Simulation summary

Heusler TiRu2Al(110) slab, thickness t = 4.3 Å by DFT (PBEsol) => γ_surf 2.6 J/m^2
monoclinic HfSnSe2Te2 [Pm], freestanding sheet, 1 layer thick by r²SCAN+D3(BJ) => cleaving energy 0.3 J/m^2
Al2CS [R-3m], (11-20) surface, 8.0 Å film by DFT (PBEsol) (remark: doubtful: it includes the strain energy of another functional's geometry) => γ_surf 1.7 J/m^2
hexagonal SiO2 (silicon(IV) oxide) [P6_322], Sb on the Si site, 25% Sb doping by hybrid DFT (HSE06) => calculated largest energy gap near the Fermi level 2.688 eV, calculated highest occupied to lowest unoccupied eigenvalue gap 1.266 eV, M_tot per cell 1 μB, largest on-site spin moment 0.249 μB [expt.: undoped SiO2 (phase not stated): band gap 9.0 eV (indirect)]
monoclinic Hf2NbZr2N5 [C2/m] by SevenNet-0 (machine-learned potential) => K0 290 GPa
zinc-blende aluminum monophosphide by DFT-LDA => atomic volume 20 Å^3/atom
orthorhombic ZrPtSiGe [Pmn2_1] by optB88-vdW (remark: doubtful: it includes the strain energy of another functional's geometry) => mixing energy relative to ZrPtSi2 and ZrPtGe2 in the Pmn21 structure 4.216 meV per atom
orthorhombic SnGe3O8 [Immm], neutral vacancy on the Ge sublattice (site 2 of 2), 36-atom supercell, elemental reference states by DFT-LDA (remark: doubtful: it includes the strain energy of another functional's geometry) => defect formation energy 11.7 eV
monoclinic RuCoGeSi(100) slab [P2_1], thickness t = 9.3 Å by DFT (PBEsol) => γ_surf 1.9 J/m^2
LiSbTe2 [P-3m1], (10-10) surface, 11.1 Å film by hybrid DFT (HSE06) => calculated smallest direct gap 1.388 eV
tetragonal AuSbS2 [P4mm], freestanding sheet, 2L by DFT-LDA => N(E) within ~0.2 eV of EF 0.280 states/eV per atom
monoclinic BAl3N4 [Cm] by PET-OMAD-S (machine-learned potential) => E_form -1.3 eV atom⁻¹
tetragonal LaCuAl3(100) slab [I4mm], thickness t = 6.5 Å by DFT (PBE) => E_vac − EF 3.8 eV
Ga5AlPN5 [Cm] by SevenNet-l3i5 (machine-learned potential) => modulus of rigidity (Hill average) 67.16 GPa, VRH Young's modulus 173.2 GPa, highest Γ-point phonon frequency of the simulation cell 590.7 cm-1, mixing energy relative to Ga5AlN6 and Ga5AlP6 in the Cm structure 173.4 meV per atom, ν_VRH 0.290, empirically estimated Vickers hardness 10.14 GPa
tetragonal TiN (titanium(III) nitride) [I4/mmm], Nb on the Ti site, doped at 1 in 16, biaxially strained by +2.25% in the (001) plane by DFT (PBE) => unit-cell parameter a 3.071 Å, lattice parameter c 4.231 Å, mean dopant-site bond length (CN = 6) 2.191 Å, change in average atomic volume 0.458 %
cubic Na2O (sodium monoxide) [Fm-3m], (111) surface plane, thickness t = 16.0 Å by DFT (PBE) => electron affinity χ 1.0 eV
ThCr2Si2-type BaRh2As2 [I4/mmm], P substituting for As, 1 in 10 by DFT (r2SCAN) => N(E) within ~0.4 eV of EF 0.665 states/eV per atom
orthorhombic Bi2Al4O9 [Pbam], Cd on the Bi site, sublattice concentration 1/4 by DFT (r2SCAN) => M_tot per cell 1 μB, largest on-site spin moment 0.171 μB
monoclinic Sn2GeSi2CN8 [Pm] by PET-OMat-S+D3(BJ) (machine-learned potential) => E_form -0.2 eV atom⁻¹
monoclinic In3Ga2As5 [Cm] by DFT (PBE) => E_form -0.3 eV atom⁻¹
BaZrO3 [I4/mcm], neutral Zr vacancy, 30-atom cell by DFT (PBE) (remark: doubtful: the moment doesn't fit the electron count, so bands are partly filled on this k-mesh) => calculated largest energy gap near the Fermi level 3.211 eV, calculated highest occupied to lowest unoccupied eigenvalue gap 0.000 eV [expt.: undoped BaZrO3 (perovskite, Pm-3m): band gap 5.0 eV (powder, optical spectroscopy)]
rhombohedral NiFe(10-10) slab [R-3m], thickness t = 4.4 Å by DFT (PBE) => γ_surf 2.2 J/m^2
Co2NiSi6 [P-3m1], (10-10) surface, 9.8 Å film by DFT-LDA => N(E) within ~0.2 eV of EF 0.433 states/eV per atom
Ga2Al2GeO8 [C2/m], (001) surface, 22.9 Å film by DFT (PBEsol) => ionisation energy 6.8 eV